First-principles data

mBJ gives Ga_Ti (site 1 of 2) in tetragonal Ti5SiN8 in I-4 (1 in 10) a net magnetic moment of the simulation cell (spin only) of 1 Bohr magnetons and a largest on-site spin moment of 0.100 Bohr magnetons. PBE gives trigonal SnGe in P-3m1 a DOS near E_F (about ±0.2 eV) of 0.239 states/eV per atom. vdW-DF-C09 predicts that the (11-20) rhombohedral LiCdO2 surface in R-3m (6.4 Å film) has a DOS near E_F (about ±0.2 eV) of 0.784 states/eV per atom. RPBE+D3 predicts that Ba4Cl5F3 in Pm has a calculated band gap of 5.43 eV. HSE06 predicts that an ultrathin sheet of rhombohedral Sn2GeSe6 in R-3 (3 layers) has a calculated band gap of 0.97 eV. LDA predicts that a sheet of BN in P-6m2 (2 layers) (remark: doubtful) has an electron affinity χ of 1.84 eV. In experiments on BN (cubic, F-43m), the electron affinity is -0.3 eV. PBE+D3(BJ) predicts that neutral Va_Se (site 1 of 3) in trigonal In3GaSe3S in P3m1 (32-atom cell) has a mean radial displacement of the defect's first coordination shell (positive outward) of -0.283 Å and a largest displacement magnitude among host-lattice atoms of 0.288 Å. PBE predicts that cubic Na2TaNbO6 in Fm-3m has an average volume per atom of 12.6 Å³ per atom. r²SCAN gives the (11-20) hexagonal RuPt surface in P-6m2 (8.2 Å film) a DOS near E_F (about ±0.2 eV) of 1.359 states/eV per atom. PET-OMat-S (machine-learned potential) predicts that neutral B_i in hcp copper (36-atom cell, from the pure elements) has a ΔE_f of 1.48 eV. MACE-MPA-0 (machine-learned potential) gives rhombohedral MgZnGe2O6 in R3 a C44 of 48.67 GPa, a ν (Hill average) of 0.302, a speed of sound (longitudinal, polycrystalline) of 6.895 km s⁻¹, a S-wave velocity of the polycrystalline material of 3.675 km s⁻¹ and a Debye temperature derived from elastic moduli of 563.4 K. LAK gives Sr substituting for La in LaPd2Ge2 in I4/mmm (1 in 5) (remark: doubtful: it includes the strain energy of another functional's geometry) a substitution energy of 0.93 eV. PBE+D3(BJ) gives a sheet of BiSb3Te6 in Pm (2 layers) a calculated band gap of 0.42 eV. Experimentally, bulk BiSb3Te6 (alloy, R-3m) has a band gap of 0.17 eV (FTIR absorption edge). PBE predicts that the (11-20) surface of In5P2As3 in R3m (6.5 Å film) has an electron affinity χ of 4.40 eV. PBEsol predicts that a (100) slab of tetragonal AlPO4 (aluminium orthophosphate) in I-4 (5.1 Å film) has a surface energy per unit area of 0.61 J/m2. PBE+D3(BJ) gives GaS in P-6m2 a calculated smallest direct gap of 1.545 eV. Measurements on GaS (P63/mmc) find a smallest direct gap of 2.92 eV (modulated reflectance at room temperature). LDA predicts that the (11-20) rhombohedral In2Al3As4Sb surface in R3m (6.3 Å film) (remark: doubtful: it includes the strain energy of another functional's geometry) has a surface energy per unit area of 0.77 J/m2. optB86b-vdW predicts that Ge_B in a sheet of BP (boron monophosphide) (1 in 16) (remark: doubtful: it includes the strain energy of another functional's geometry) has a substitution energy of 1.77 eV. PBE predicts that monoclinic RuNiGe2 in P2_1 has an average volume per atom of 14.0 Å³ per atom. PBE predicts that rhombohedral GeSb2Se4 in R3m has a calculated band gap of 0.25 eV. PBEsol predicts that trigonal Ti2NbCN2 in P3m1 has a DOS near E_F (about ±0.4 eV) of 0.384 states/eV per atom. r²SCAN gives the (100) orthorhombic TiWO5 surface in Pmn2_1 (3.8 Å film) an electron affinity χ of 4.12 eV. r2SCAN+D4 gives a neutral Bi vacancy (site 3 of 3) in a sheet of Bi3SbS6 (30-atom cell) (remark: doubtful) an electron affinity χ of 5.38 eV. LDA gives the (110) orthorhombic GeSiO4 surface in C222_1 (15.2 Å film) a VBM depth below vacuum of 8.56 eV.